Simulation summary

Crystal  Symmetry  System  experiment  Method  Remark  Result
Li2SiS3  Cmc21  at 8 GPa  Li2SiS3 (Cmc21): a = 11.664, b = 6.735, c = 5.926 Å (300 K, powder X-ray diffraction, on the paper's own axes)  DFT (r2SCAN)  doubtful: two programs disagree under PBEsol  unit-cell edge length a 11.05 Å; cell parameter along the b axis 6.404 Å; minimum distance from Li to its nearest neighbors 2.274 Å
Al2SiO  I-42d  -  -  DFT (r2SCAN)  -  E_form -0.95 eV atom⁻¹
1T-PdSe2  P-3m1  -  PdSe2 (orthorhombic puckered pentagonal layered, Pbca): highest zone-centre phonon = 271.5 cm⁻¹ (300 K, Raman)  DFT-LDA  without LO-TO splitting  highest Γ-point phonon frequency 233 cm^-1
AgScSiSe4  I-4  -  -  DFT (r2SCAN)  -  ρ 4.507 g/cm^3; average distance from each atom to its closest neighbor 2.385 Å; unit-cell edge length a 5.783 Å; cell parameter along the c axis 10.94 Å; mean distance d_avg of the 4 nearest atoms from the Sc site 2.591 Å